Calculated properties

With RPBE, we obtain for CoNiCu2 intermetallic (P4mm) a magnetization M of 0.55 μB/atom.
Calculations on a two-dimensional (2D) nanosheet of tungsten sulfide WS2 with r2SCAN+rVV10+SOC (remark: doubtful: it includes the strain energy of another functional's geometry) yield a ΔEf of -0.90 eV/atom.
With SevenNet-0 (machine-learned potential), we obtain for MnFeCo4Ni2 intermetallic (P3m1) (periodic 2/2 multilayer) a mean atomic volume of 10.6 A^3/atom.
With PBEsol, we obtain for MoWGe2Si2 (Amm2) (periodic 1/1 multilayer) a ΔEf of -0.30 eV/atom.
Calculations on a sheet of HfSe2 with PBE+D3(BJ) yield an ionisation energy of 5.47 eV.
Experimentally, Ti (P63/mmc) has a volume of 17.66 Å³/atom (diffraction). With EAM (force field), we obtain for face-centered cubic Ti a mean atomic volume of 17.8 A^3/atom.
With PET-OMat-S (machine-learned potential), we obtain for hexagonal MnNiGe (P63/mmc) a mean atomic volume of 12.6 A^3/atom.
With RPBE, we obtain for the cobalt manganese titanium antimonide Co4Mn2TiSb (P4/mmm) (periodic 1/1 multilayer) a mean density of states in a window of roughly ±0.4 eV centred on EF of 0.386 states/eV per atom, a spin polarization near the Fermi level of 38.07 % and a largest atomic spin magnetic moment of 3.404 μ_B.